| Crystal | Symmetry | System | Method | Remark | Result | measured |
|---|---|---|---|---|---|---|
| ordered Hf0.5Ti0.5O2 | P2/c | - | r2SCAN+U | - | net magnetic moment 0.0 μB per atom | - |
| paraelectric K2SeO4 | - | - | r²SCAN | - | density 3.10 g/cm³; energy above competing phases -147 meV/atom; cohesive energy 3.78 eV/atom | density = 3.052 g/cm³ (phase II, orthorhombic Pnam) |
| RbIn4 | I4/mmm | - | r²SCAN | - | volume 31 Å³ per atom | - |
| (010) beta-SnSe surface | Cmcm | - | r2SCAN+rVV10 | - | ionization potential 4.4 eV | SnSe (orthorhombic (GeS-type, Pnma)): ionisation energy = 4.92 eV ((100) face, XPS secondary cut-off) |
| Cd8AgMg2 | P4/mmm | - | r²SCAN | - | net magnetic moment 0.0 μB per atom | - |
| C12N2Br2F8 | P21/c | - | G₀W₀@r2SCAN (with r2SCAN's spin-orbit coupling added) | - | calculated least direct gap by G0W0 with spin-orbit coupling 4.17 eV; calculated excess of the least direct gap over the band gap by G0W0 with spin-orbit coupling 0.07 eV | - |
| ordered CdGeAs1.5P0.5 | C2 | - | HSE06 | - | formation energy -0.1 eV per atom | - |
| (110) inverse spinel Fe2NiO4 surface | Imma | - | r2SCAN+U | - | surface energy 1.5 J/m² | - |
| CoH6C4O6 | P21/c | - | r2SCAN+U+rVV10 | - | shear modulus 16 GPa; Young's modulus 34 GPa | - |
| Ga3Ti2Hf3 | P63/mcm | - | r²SCAN | the magnetic order is undecided | largest atomic moment 0.56 μB; magnetisation 0.13 T; size of the spin polarisation at Fermi level 32 %; lead of parallel spins over the best other order 2 meV per magnetic atom | - |
| cryolite-type ScNa3Cl6 | - | - | r²SCAN | - | volume 24 Å³ per atom | - |
| fluorite-type NbH2 | Fm-3m | - | r²SCAN | - | density 6.71 g/cm³; energy above competing phases -31 meV/atom; cohesive energy 3.97 eV/atom; states at Fermi level 0.31 per eV per atom | cohesive energy = 4.13 eV per atom |
| (100) RhCrTi2 surface | Fm-3m | - | r²SCAN | - | surface energy 2.2 J/m² | - |
| (312) Ga4V2Dy surface | I4/mmm | - | r²SCAN | - | surface energy 1.5 J/m² | - |
| Co7Ti | Fm-3m | - | PBEsol | - | shear modulus 102 GPa; Young's modulus 264 GPa | - |
| ScAl7N8 | Cm | - | r²SCAN | - | volume 11 Å³ per atom | - |
| NaRbS | P4/nmm | - | AFQMC on cohesion (against r2SCAN+rVV10) | - | correction by AFQMC to the cohesive energy -0.06 eV per atom | - |
| KBPO4F | Cc | (001) surface | r²SCAN | may be polar | surface energy 1.4 J/m² | - |
| Cr5GaSe8 | F-43m | - | r²SCAN | - | formation energy -0.8 eV per atom | - |
| (111) Sc5Se2 surface | C2/c | - | r²SCAN | - | surface energy 1.1 J/m² | - |
| Th3B2C3 | P2/m | - | PBEsol | - | volume 15 Å³ per atom | - |
| LaThCo4 | R3m | - | r²SCAN | - | shear modulus 26 GPa; Young's modulus 72 GPa | - |
| Ni2Mo3O8 | P63mc | - | r²SCAN | - | bulk modulus 191 GPa; shear modulus 55 GPa; Young's modulus 149 GPa | - |
| PtK3H5 | P4/mbm | - | r²SCAN | - | shear modulus 11 GPa; Young's modulus 27 GPa | - |
| Cr5Mn7Li24O36 | P1 | - | r2SCAN+U | the magnetic order is undecided | net magnetic moment 0.4 μB per atom | - |
| Ti2PbCaO6 | Amm2 | - | HSE06 | - | calculated least direct gap 3.71 eV | - |
| CuFe5Hf6 | Immm | - | r²SCAN | - | formation energy -0.1 eV per atom | - |
| Cu5Na2Si4O14 | P-1 | - | r2SCAN+U | - | calculated band gap 2.4 eV | - |
| CdCu2GeTeS3 | Cm | - | r²SCAN | - | net magnetic moment 0.0 μB per atom | - |
| zinc blende MgTe | - | - | derived from the RPA on a second structure type (on r2SCAN's orbitals) | - | absolute RPA energy difference from the rock-salt form 49 meV per atom | - |
| RhAu8 | I4/mmm | - | r²SCAN | - | net magnetic moment 0.0 μB per atom | - |
| ordered CuAlTe1.5S0.5 | C2 | - | the RPA on the bulk modulus (on r2SCAN's orbitals) | - | bulk modulus by the RPA 64.5 GPa | - |